DFT results

formula	space group	case	functional	remark	result	measured
CSi$_4$	C2/m	neutral C antisite on the Si site (CSi) (site 2 of 4), supercell of 30 atoms, under silicon-rich conditions	PBEsol	-	formation energy -0.98 eV	-
HfZrGeSiO8	I-4	neutral Hf vacancy, 48-atom cell, from the pure elements	MACE-MPA-0+D3(BJ) (machine-learned potential)	-	formation energy 17.18 eV	-
Li$_2$MnCoAs$_2$	P-4m2	Sn-on-As substitution (SnAs), 12.5% Sn doping	RPBE	doubtful	density of states within about 0.4 eV of the Fermi level 0.513 states/eV per atom; spin polarisation near the Fermi level 7.28 %; net spin moment of the cell 7.346 μB; largest spin moment on one atom 2.689 μB	-
tetragonal lead titanium oxide	P4mm	neutral Pb self-interstitial (Pb$_{\mathrm{i}}$), 30 atoms per supercell	PBE	-	calculated widest gap near the Fermi level 1.300 eV; calculated gap between filled and empty levels 0.000 eV	-
TaMoSe$_4$	P-6m2	As-on-Se substitution (AsSe) (next to 3 Mo), 1 in every 16 substituted	optB86b-vdW	-	density of states within about 0.4 eV of the Fermi level 0.454 states/eV per atom	-
Ge$_6$S$_3$Se$_2$Te	P3m1	neutral O interstitial (O$_{\mathrm{i}}$), 36 atoms per supercell	PBEsol	-	largest shift of a host atom 0.654 Å	-
Ge$_5$Si$_3$	P3m1	neutral Ge antisite on the Si site (GeSi) (site 1 of 3), supercell of 32 atoms, under germanium-rich conditions	PBE	-	formation energy 0.08 eV	-
GeSiN2O	Cm	-	PBE0	-	calculated widest gap near the Fermi level 5.755 eV; calculated gap between filled and empty levels 5.755 eV	-
(11-20) RuCoNi surface	P3m1	6.4 Å thin film	vdW-DF-cx	-	calculated band gap 0.00 eV	-
indium monosulfide	P6$_3$/mmc	2D form, 2-layer stack	PBE0@PBE	-	calculated smallest direct gap 2.842 eV	bulk InS (β, orthorhombic): smallest direct gap 2.58 eV
ZrSnS$_2$Te$_2$	-	2D form	PBEsol	-	work function 5.41 eV	-
TiNbSi$_4$	F222	-	PET-MAD-S 1.6 (machine-learned potential)	-	lowest optical phonon at the zone centre (negative if imaginary) 199.8 cm⁻¹	-
AlGaTeSe	-	2D form	PBEsol	-	mean distance to the nearest neighbour 2.511 Å; height between the outermost atoms 4.942 Å; lattice constant a 3.902 Å; lattice constant b 6.760 Å; mean distance from Al to its 4 nearest neighbours 2.528 Å; mean distance from Ga to its 4 nearest neighbours 2.566 Å	-
mercuric sulfate	Pmn2$_1$	2D form, 2-layer stack	SevenNet-0+D3(BJ) (machine-learned potential)	-	cleavage energy 0.66 J/m2	-
T2-MgAl$_2$C$_2$	-	P-on-C substitution (PC), 25% P doping	PBE+D3(BJ)	-	calculated gap between filled and empty levels 0.000 eV	-
molybdenum	-	-	PBE	-	volume 15.8 Å³/atom	volume 15.58 Å³/atom (diffraction)
AlB$_3$N$_4$	Cm	Si-on-N substitution (SiN) (site 5 of 8), 12.5% Si doping	PBE	-	lattice constant a 11.06 Å; lattice constant b 2.692 Å; lattice constant c 10.58 Å; mean distance from the doped site to its 4 nearest neighbours 2.053 Å; change in volume per atom 16.54 %	-
cubic mercuric telluride	F-43m	-	SevenNet-l3i5 (machine-learned potential)	-	longitudinal speed of sound in a polycrystal 2.588 km/s; transverse speed of sound in a polycrystal 1.277 km/s; elastic Debye temperature 128.2 K	longitudinal speed of sound 2.76 km/s (298 K), Debye temperature 142.8 K (from elastic constants, limit T to 0 K)
rutile stannic oxide	P4$_2$/mnm	neutral vacant Sn site (VSn), 24 atoms per supercell	SCAN	-	calculated gap between filled and empty levels 0.000 eV	-
Na2LiNi3O6	P-1	(001) surface, 12.4 Å film	PBEsol	-	surface energy 0.54 J/m2	-
WTi$_3$C$_4$	R-3m	-	PBEsol	-	volume 10.0 Å³/atom	-
rhodium monoboride	P6$_3$/mmc	neutral vacant Rh site (VRh), supercell of 32 atoms, under boron-rich conditions	PBEsol	-	formation energy 2.25 eV	-
TiGeO4	Cmmm	(100) surface, 6.4 Å film	PBEsol	-	electron affinity 5.18 eV	-
Mo$_4$FeCoB$_4$	P4/m	Ga-on-B substitution (GaB), 25% Ga doping	PBE+D2	-	density of states within about 0.4 eV of the Fermi level 0.697 states/eV per atom; spin polarisation near the Fermi level -9.75 %; net spin moment of the cell 2.124 μB; largest spin moment on one atom 1.990 μB	-
BaSrAu$_4$O$_8$	I-4	-	PBE	-	volume 15.3 Å³/atom	-
full-Heusler LiPd$_2$Ge	-	neutral vacant Ge site (VGe), relative to the pure elements, supercell of 32 atoms	PBEsol	doubtful	formation energy 2.29 eV	-
boron phosphide	R-3m	-	r2SCAN+D3(BJ)-ATM	-	formation energy -0.39 eV/atom	BP (cubic, F-43m): formation enthalpy -27.6 kcal/mol, or -0.598 eV/atom (298 K)
MoSeTe	P-3m1	2D form, 2-layer stack	PBE+D3(BJ)	-	ionization potential 5.38 eV	-
AuPt	-	(110) film, about 8 Å thick, with Ti for the outermost Au	PBEsol	-	work function 4.95 eV	-
TaNb$_2$N$_3$	P-62m	-	revPBE	-	density of states within about 0.4 eV of the Fermi level 0.101 states/eV per atom	-
Mg$_2$ZnCdCl$_8$	P-1	-	LDA	-	formation energy -1.65 eV/atom	-
(110) B2 PdAl surface	Pm-3m	8.7 Å thin film	LDA (VWN)	doubtful: it includes the strain energy of another functional's geometry	surface energy 1.50 J/m2	-